First-principles data

Compound  Space group  System  Functional  Remark  Result  experiment
Al<sub>2</sub>AsP  P-4m2  Vac<sub>P</sub><sup>×</sup> center, cell size N<sub>atoms</sub> = 32  revPBE  -  M<sub>tot</sub> per cell 1 μ_B; maximum atom-resolved spin moment 0.045 μ_B  -
gallium arsenide (GaAs)  I-4m2  Sn<sub>As</sub> center, -3% (001) epitaxial strain, dopant fraction 1/16  MACE-MPA-0 (machine-learned potential)  -  substitutional energy 1.30 eV  -
Mg-Ag compound Mg<sub>2</sub>Ag  I4/mmm  Cd<sub>Mg</sub> center, 1 of 18 replaced  r²SCAN  doubtful  substitutional energy 0.01 eV  -
wurtzite CdS  P63mc  (11-20) surface, 6.2 Å film  HSE06@PBE  -  theoretical bandgap energy 2.91 eV  bulk CdS (P63mc): band gap = 2.4 eV (295 K)
In<sub>2</sub>NAs  P3m1  -  PET-OMAD-S (machine-learned potential)  -  atomic volume 21.4 A^3/atom  -
Sn3Si  R3m  (11-20) surface, 6.7 Å film, hydrogen-capped  GGA-PBE  -  centre-to-centre vertical distance between the film's highest and lowest atoms other than hydrogen 4.609 Å; shortest distance between non-H atoms 2.613 Å  -
beta-SiC  -  -  GGA-PBE  -  lattice constant a 4.389 Å; mass density 3.151 g/cm^3; average nearest-neighbour interatomic distance 1.900 Å; mean bond length at the Si site for 4-fold coordination 1.900 Å  a = 4.358 Å (β), density = 3.21 g/cm³ (β (3C), 293 K)
Re-Ni compound Re<sub>3</sub>Ni  -  (0001)-oriented film, thickness ≈ 9 Å, Pt substituted for the outermost Ni  GGA-PBE  -  near-Fermi-level density of states (DOS, window half-width ≈ 0.2 eV) 0.592 states/eV per atom  -
Heusler FeCo2Ge  Fm-3m  neutral Fe-on-Co antisite, 32-atom cell, from the pure elements  PET-OMat-S (machine-learned potential)  -  formation energy -0.15 eV  -
Zr-V-Mn-Os compound ZrVMnOs  F-43m  (110) surface plane, d<sub>slab</sub> = 6.6 Å  GGA-PBE  doubtful  average nearest-neighbour interatomic distance 2.580 Å; geometric slab thickness excluding atomic radii 4.817 Å; separation of the closest pair of atoms 2.496 Å  -
iron nickel phosphide (Fe<sub>3</sub>NiP<sub>2</sub>)  Pmn2<sub>1</sub>  (100) surface plane, d<sub>slab</sub> = 7.0 Å  GGA-PBEsol  -  magnetization M 0.82 μB/atom  -
In5Sb3  I4/mmm  -  PET-OMAD-S (machine-learned potential)  -  E<sub>f</sub> 0.04 eV per atom  -
fluorite-type CoSi2  Fm-3m  (111) surface, 12.3 Å film  r²SCAN  -  work function Φ 5.15 eV  CoSi2 (Fm-3m): work function = 4.77 eV (photoemission in ultrahigh vacuum)
SnSi<sub>3</sub>CGe<sub>3</sub>  Cm  -  PET-MAD-S 1.6 (machine-learned potential)  -  E<sub>f</sub> 0.16 eV per atom  -
LaPtIn  P-62m  (10-10) surface, 6.7 Å film  r2SCAN+SOC  -  theoretical bandgap energy 0.00 eV  bulk LaPtIn (P-62m): band gap = 0 eV (a metal, no gap)
GeSb<sub>2</sub>Se<sub>4</sub>  R3m  -  rev-vdW-DF2  doubtful: the gap is so narrow that the bands may be inverted  harmonic average of the effective mass of holes over crystal directions 0.144 m0  -
spinel Y2CdSe4  Fd-3m  -  GGA-PBE  -  E<sub>f</sub> -1.53 eV per atom  -
Ta2Sn2S6TeSe  P3m1  -  r²SCAN  -  near-Fermi-level density of states (DOS, window half-width ≈ 0.4 eV) 0.352 states/eV per atom  -
Zr-Fe compound Zr<sub>2</sub>Fe  I4/mcm  (101) surface plane, d<sub>slab</sub> = 8.3 Å  GGA-PBEsol  -  theoretical bandgap energy 0.00 eV  bulk Zr2Fe (C16, I4/mcm): band gap = 0 eV (a metal, no gap)
δ-GaSe  -  two-dimensional crystal, 3-layer  LDA  -  theoretical direct band gap 1.085 eV  GaSe (P63mc): band gap = 3.5 eV (film, 1 layer, 77 K, scanning tunnelling spectroscopy)
Sb4SSe2Te3  -  As substituting for Se (6-fold site) in a sheet, 1 in 4  HSE06  doubtful  M<sub>tot</sub> per cell 0.500 μ_B; maximum atom-resolved spin moment 0.074 μ_B  -
WSeTe  P63mc  sheet, 1 layer  HSE03  doubtful: the step to a band edge, which was taken from another method's bands, may not hold here  theoretical bandgap energy 1.66 eV  -
ZrSeTe  P-3m1  two-dimensional crystal, 3-layer  PBE+D3(BJ)  -  energy of cleavage 0.51 J m⁻²  -
lanthanum nickel germanide (LaNi<sub>2</sub>Ge<sub>2</sub>)  I4/mmm  (100) surface plane, d<sub>slab</sub> = 6.2 Å  r²SCAN  -  work function Φ 3.81 eV  -
Cd2SSe  R-3m  (11-20) surface, 8.0 Å film  PW91  -  ionization potential (IP) 5.10 eV  -
tungsten molybdenum boride (WMoB)  P3m1  W<sub>Mo</sub><sup>×</sup> center, cell size N<sub>atoms</sub> = 27  GGA-PBEsol  -  mean outward relaxation of the nearest neighbours around the defect 0.003 Å; maximum host-atom displacement Δr<sub>max</sub> 0.003 Å  -
calcium arsenide (CaAs<sub>3</sub>)  C2/m  -  GGA-PBEsol  -  atomic volume 22.2 A^3/atom  CaAs3 (P-1): volume = 22.86 Å³/atom (diffraction)
(110)-oriented Pb<sub>2</sub>SSe surface  P4mm  d<sub>slab</sub> = 12.3 Å  GGA-PBE  -  theoretical bandgap energy 1.21 eV  bulk PbS0.5Se0.5 (alloy, Fm-3m): band gap = 0.33 eV (300 K)
K2AgTaS4  Fddd  (010) surface, 16.9 Å film  GGA-PBE  -  average nearest-neighbour interatomic distance 2.565 Å; geometric slab thickness excluding atomic radii 15.84 Å; separation of the closest pair of atoms 2.288 Å  -
corundum-type Ga<sub>2</sub>O<sub>3</sub>  -  Vac<sub>O</sub><sup>×</sup> center, supercell of 40 atoms, under gallium-rich conditions  WC  doubtful: it includes the strain energy of another functional's geometry  formation energy 1.48 eV  -
GeS<sub>2</sub>  P4<sub>2</sub>/nmc  two-dimensional crystal, 4-layer  HSE06@PBE  -  theoretical bandgap energy 2.25 eV  bulk GeS2 (amorphous): optical gap = 3.07 eV (298 K, Tauc gap)
copper selenide (CuSe)  Pmmn  -  LDA  -  atomic volume 17.4 A^3/atom  CuSe (P63/mmc): volume = 19.31 Å³/atom (diffraction)